crystal, space group, system, functional, remark, theoretical smallest direct gap [eV], measured
HfSn2Se6, R-3, -, HISS, -, 1.544, -
CdSnZnO3 (0 1 0), P21/m, d_slab = 8.8 Å, HISS, doubtful, 2.387, -
RhSbS3, P21/m, "2D sheet, 2L", mTASK, -, 0.895, -
monoclinic hafnia (1 1 0), -, d_slab = 3.6 Å, HSE12, -, 5.993, "bulk HfO2 (monoclinic, P21/c): smallest direct gap 5.61 eV (powder, 300 K, diffuse reflectance)"
ZrRhAs, F-43m, -, DFT-HSE06, -, 2.013, -
NaCdSbS3 (0 0 1), C2/c, d_slab = 16.5 Å, HISS, -, 3.233, -
Ga3BN3P (11-20), P3m1, d_slab = 4.8 Å, DFT-r2SCAN, -, 1.491, -
tin(II) bromide (10-10), P63/m, d_slab = 14.3 Å, DFT-HSE06, -, 3.342, "bulk SnBr2 (Pnma): band gap 3.4 eV (powder, 300 K, diffuse reflectance)"
CdHg2STe2 (1 0 0), Imm2, d_slab = 6.7 Å, SCAN+rVV10, -, 0.651, -
Sr2Au2PAs (11-20), P-6m2, d_slab = 4.4 Å, DFT-HSE06, -, 1.442, -
Ga5PAs3Sb (11-20), R3m, d_slab = 4.0 Å, HISS, -, 2.618, -
SrGeF6, Fm-3m, -, N12, -, 6.687, -
SrAuP, P213, "(001) surface, 9.8 Å film", DFT-HSE06, -, 1.045, -
zinc telluride (10-10), P63mc, d_slab = 11.1 Å, DFT-PBEsol, -, 1.310, bulk ZnTe (F-43m): band gap 2.28 eV (298 K)
Pb2Sn2S3Se, P4mm, "(110) surface, 5.9 Å film", HISS+SOC, -, 2.019, -
YHOSe (1 0 0), P21/m, d_slab = 15.4 Å, HISS, -, 4.029, -